First-principles data

| Crystal | Space group | System | Theory | Remark | Result | experimental value |
|---|---|---|---|---|---|---|
| cubic perovskite lead metastannate | Pm$\bar{3}$m, No. 221 | - | PW91 | doubtful: it includes the strain energy of another functional's geometry | formation energy per atom -1.4 eV per atom | - |
| full-Heusler Co$_2$MnGa | - | - | r2SCAN meta-GGA | - | average DOS within approximately ±0.2 eV of the Fermi level 0.589 states/eV per atom; mean Fermi speed 2.351 10⁵ m/s; spin polarisation near the Fermi level 30.33 %; largest local magnetic moment (spin contribution) 2.975 Bohr magnetons | ordered moment = 3 μB (L21, for Mn) |
| AuAg2CuIn12 | Pmm2 | -0.8% biaxial strain in the (100) plane | DFT (PBEsol) | - | average DOS within approximately ±0.4 eV of the Fermi level 0.343 states/eV per atom; avg. in-plane stress (+ = tension) -0.580 GPa | - |
| ZrPt$_2$NiGe$_4$ | Pm, No. 6 | - | r2SCAN meta-GGA | - | cell volume per atom 17 A^3/atom | - |
| Al$_3$B$_4$N$_7$ | Cm, No. 8 | at 4 GPa | GLLB-SC | - | reciprocal of the direction-averaged inverse hole effective mass 1.330 m0 | - |
| AgLi$_6$BiO$_6$ | R$\bar{3}$m, No. 166 | - | DFT (PBE) | - | formation energy per atom -1.5 eV per atom | - |
| CSi$_3$ | P3m1, No. 156 | +0.5% biaxial strain in the (0001) plane | r2SCAN+rVV10 | - | average DOS within approximately ±0.2 eV of the Fermi level 0.144 states/eV per atom | - |
| PbO (lead monoxide) | Pmn2$_1$, No. 31 | - | r2SCAN0 | - | theoretical direct gap E$_g$,dir 3.647 eV | PbO (P4/nmm): smallest direct gap = 2.84 eV (300 K, optical absorption) |
| ordered Mg$_{0.5}$Zn$_{0.5}$O | P3m1, No. 156 | P3m1 order with 38% unlike pairs | MACE-MPA-0+D3(BJ) (machine-learned potential) | - | energy relative to the P3m1 ordering with 25% unlike pairs -2.093 meV per atom | - |
| Fe$_2$PtPdNi$_2$ | P2/m, No. 10 | +2.25% shear strain between [001] and [010] | LAK | - | magnetic moment 1.4 μB/atom | - |
| cubic indium(III) nitride | - | +2% uniaxial strain along [111] | PET-OMat-S (machine-learned potential) | - | strain energy per atom 3.887 meV per atom; tension-positive uniaxial stress 3.925 GPa | - |
| rock salt titanium mononitride | Fm$\bar{3}$m, No. 225 | +1% biaxial strain in the (110) plane | r2SCAN meta-GGA | - | average DOS within approximately ±0.2 eV of the Fermi level 0.418 states/eV per atom; mean Fermi speed 7.144 10⁵ m/s; strain energy per atom 3.455 meV per atom; avg. in-plane stress (+ = tension) 5.971 GPa | - |